[r2SCAN] Ag3Pd3InSb (Imm2), +2.4% biaxial strain in the (010) plane: average volume per atom = 18.0 Å3/atom
[r2SCAN] Au (#229) (remark: doubtful): average volume per atom = 17.6 Å3/atom; vs expt.: Au (Fm-3m): volume 16.88 Å³/atom (293 K, diffraction)
[MACE-MPA-0 (machine-learned potential)] Ba2Sc2P2O (#139): average volume per atom = 28.0 Å3/atom
[PBEsol] H2V2O5 (#12), -2.4% biaxial strain in the (001) plane: average volume per atom = 8.7 Å3/atom
[HSE06] RbAlP (#12), +0.8% uniaxial strain along [010]: average volume per atom = 26.1 Å3/atom
[r2SCAN] Ti2Rh2Co2ZnAl (#115), P-4m2 order with 33% unlike pairs: average volume per atom = 13.1 Å3/atom
[PET-OMat-S (machine-learned potential)] La2RhPdB2N2 (#21): average volume per atom = 14.4 Å3/atom
[r2SCAN+D3(BJ)] Na2Y2SbCl5 (#139), at 1 GPa: average volume per atom = 28.2 Å3/atom
[HSE06+D3] C5H13Cl3N2Zn (#4), at 6 GPa: average volume per atom = 8.7 Å3/atom; vs expt.: C5H13Cl3N2Zn (P21) at ambient pressure: volume 11.21 Å³/atom (293 K, diffraction)
[PBEsol+U] CaMnF6 (R-3): average volume per atom = 12.7 Å3/atom
[PBEsol] Ca2RuO4 (#64), at 8 GPa (remark: doubtful): average volume per atom = 11.6 Å3/atom; vs expt.: Ca2RuO4 (Pbca) at ambient pressure: volume 12.69 Å³/atom (diffraction)
[rev-vdW-DF2] Cd2Al2Se3Te2 (P-3m1), -3% biaxial strain in the (0001) plane: average volume per atom = 26.4 Å3/atom
[SevenNet-l3i5 (machine-learned potential)] Sc2PdSb3 (#115), -1.5% biaxial strain in the (001) plane (remark: doubtful: it relaxed to a cell whose proportions differ from the given one's by over 8%): average volume per atom = 22.3 Å3/atom
[MACE-MPA-0 (machine-learned potential)] Sc3Te4 (#220): average volume per atom = 26.2 Å3/atom
[PBEsol] Mn4Pd8MgZnBi2 (#12): average volume per atom = 15.9 Å3/atom
[r2SCAN] ZrNiGe4 (P4/mmm), +2% biaxial strain in the (001) plane: average volume per atom = 18.1 Å3/atom
[PBEsol] ZnCd4Se2Te3 (#8): average volume per atom = 30.3 Å3/atom
[PBEsol] Mo3Co4Ni5 (#123), -1.5% uniaxial strain along [110]: average volume per atom = 11.3 Å3/atom
[PBEsol] Hf3IrHg2Al3 (#189), at 12 GPa: average volume per atom = 16.9 Å3/atom
[GFN1-xTB (tight binding)] W2MoSe6 (P-6m2) (remark: doubtful: it relaxed to a cell whose proportions differ from the given one's by over 8%): average volume per atom = 19.7 Å3/atom
[rVV10] Si2S3Se (#42), at 12 GPa: average volume per atom = 16.3 Å3/atom
[PET-MAD-S 1.6 (machine-learned potential)] LaTiNO2 (I212121), +1% biaxial strain in the (001) plane: average volume per atom = 12.4 Å3/atom
[PET-OMAD-S (machine-learned potential)] MgZn3Hg2Te6 (C2), -1.6% biaxial strain in the (001) plane: average volume per atom = 30.6 Å3/atom
[MACE-MPA-0 (machine-learned potential)] Au4CuGa (#65): average volume per atom = 16.7 Å3/atom